{"compound": "Hg2 Mn3 O8", "space_group": "#12", "method": "PBEsol", "volume [Å³/atom]": 11.6}
{"compound": "cubic gallium monophosphide", "system": "-1% [110] uniaxial strain", "method": "GW (G0W0 from PBE)", "calculated band gap [eV]": 1.97, "experiment": "unstrained GaP (zincblende, F-43m): band gap 2.27 eV (300 K, indirect)"}
{"compound": "TaWCN", "space_group": "Pmm2", "method": "PBE", "density of states within about 0.2 eV of the Fermi level [states/eV per atom]": 0.092}
{"compound": "baddeleyite-type TiO2", "space_group": "P21/c", "method": "r2SCAN", "volume [Å³/atom]": 9.7, "experiment": "volume 8.68 Å³/atom (diffraction)"}
{"compound": "Se4 Te2 Zr3", "space_group": "#12", "system": "at p = 1.5 GPa", "method": "r2SCAN", "remark": "doubtful: the gap is so narrow that the bands may be crossed or inverted", "calculated smallest direct gap [eV]": 0.793}
{"compound": "Cd1 Na4 Tl3", "space_group": "#115", "system": "-1% equibiaxial strain in (100)", "method": "PBE", "volume [Å³/atom]": 27.0}
{"compound": "Ag1 K1 Te1", "space_group": "#129", "method": "PBEsol", "elastic constant C13 [GPa]": 18.64, "elastic constant C33 [GPa]": 38.47, "elastic constant C44 [GPa]": 9.01}
{"compound": "B2 FeCo", "space_group": "Pm-3m", "method": "PBEsol", "volume [Å³/atom]": 11.0, "experiment": "volume 11.66 Å³/atom (diffraction)"}
{"compound": "Al5 Cu1 Ni2 Ru2", "space_group": "#10", "system": "uniaxial [001] strain of +2.4%, laterally clamped", "method": "revTPSS", "density of states within about 0.2 eV of the Fermi level [states/eV per atom]": 0.339}
{"compound": "wurtzite indium mononitride", "system": "+3% [0001] uniaxial strain", "method": "PET-OMat-S (machine-learned potential)", "lowest optical phonon at the zone centre (negative if imaginary) [cm⁻¹]": 83.59}
{"compound": "ordered Sn0.25Si0.75O2", "space_group": "#12", "method": "PBE", "mean distance from the Sn site to its 6 nearest neighbours [Å]": 2.034}
{"compound": "Co4 Ga1 Ge3", "space_group": "#146", "method": "PBEsol", "density of states within about 0.2 eV of the Fermi level [states/eV per atom]": 0.721, "spin polarisation near the Fermi level [%]": -51.56, "largest spin moment on one atom [μB]": 0.267}
{"compound": "Co3 Fe1", "space_group": "#12", "method": "PBE", "volume [Å³/atom]": 11.1}
{"compound": "K2NaGaAs2", "space_group": "Ibam", "system": "-1% biaxial strain in the (001) plane", "method": "PET-OMat-S (machine-learned potential)", "volume [Å³/atom]": 28.0, "experiment": "unstrained K2NaGaAs2 (Ibam): volume 27.31 Å³/atom (diffraction)"}
{"compound": "B1 Co4 La1", "space_group": "#191", "method": "PBE", "lattice constant a [Å]": 5.137, "lattice constant c [Å]": 6.815, "experiment": "a = 5.172 Å (CeCo4B type, 298 K)"}
{"compound": "Pb1 Se1 Te1 Zn1", "space_group": "#156", "method": "PBEsol", "volume [Å³/atom]": 32.9}
{"compound": "Co5 Mg3 O8", "space_group": "#6", "method": "PBEsol", "remark": "not the ground state", "mean distance from the Co site to its 4 nearest neighbours [Å]": 1.952}
{"compound": "C15 CaPd2", "space_group": "#227", "system": "at p = 8 GPa", "method": "r2SCAN", "remark": "without LO-TO splitting", "highest zone-center phonon frequency [cm-1]": 290}
{"compound": "Au2 Ni1 Pd1 Sn4", "space_group": "#164", "method": "r2SCAN", "density of states within about 0.2 eV of the Fermi level [states/eV per atom]": 0.383}
{"compound": "Fe1 Mn2 Pt1", "space_group": "#216", "method": "PBEsol", "net magnetic moment [μB/atom]": 1.88}
{"compound": "Co2 Fe3", "space_group": "#69", "system": "+1% equibiaxial strain in (100)", "method": "MACE-MPA-0 (machine-learned potential)", "volume [Å³/atom]": 11.7}
{"compound": "Au1 Li1 Sb1", "space_group": "#129", "method": "r2SCAN", "density of states within about 0.2 eV of the Fermi level [states/eV per atom]": 0.473}
{"compound": "TlNbS3", "space_group": "Pnma", "method": "LAK", "mean electron effective mass [m_e]": 0.83}
{"compound": "thallium bismuth disulfide (TlBiS2)", "space_group": "#166", "method": "LDA", "lowest optical phonon at the zone centre (negative if imaginary) [cm⁻¹]": 52.07}
{"compound": "Co1 Fe1 Pt1", "space_group": "#156", "method": "EAM (force field)", "lowest optical phonon at the zone centre (negative if imaginary) [cm⁻¹]": 75.57}
{"compound": "KCdI3", "space_group": "Pm-3m", "system": "at 4 GPa", "method": "r2SCAN+rVV10", "calculated band gap [eV]": 0.30}
{"compound": "W2Mo2Se7Te", "space_group": "P3m1", "system": "+3% biaxial strain in the (0001) plane", "method": "PBE+D3(BJ)", "volume [Å³/atom]": 21.3}
{"compound": "Sn2GeSiO8", "space_group": "P3m1", "method": "HSE06@PBE", "calculated smallest direct gap [eV]": 3.697}
{"compound": "Cr1 Hf1 N4 Ti2", "space_group": "#47", "method": "PBE", "net magnetic moment [μB/atom]": 0.22}
{"compound": "Au4MnWO6", "space_group": "P-1", "method": "PBE+U", "formation energy [eV/atom]": -1.14}
{"compound": "Nb1 Re2", "space_group": "#164", "method": "revPBE", "lowest optical phonon at the zone centre (negative if imaginary) [cm⁻¹]": 21.06}
{"compound": "AlAgCu2", "space_group": "P2/m", "method": "r2SCAN", "density of states within about 0.2 eV of the Fermi level [states/eV per atom]": 0.279, "mean Fermi velocity [10⁵ m/s]": 9.464}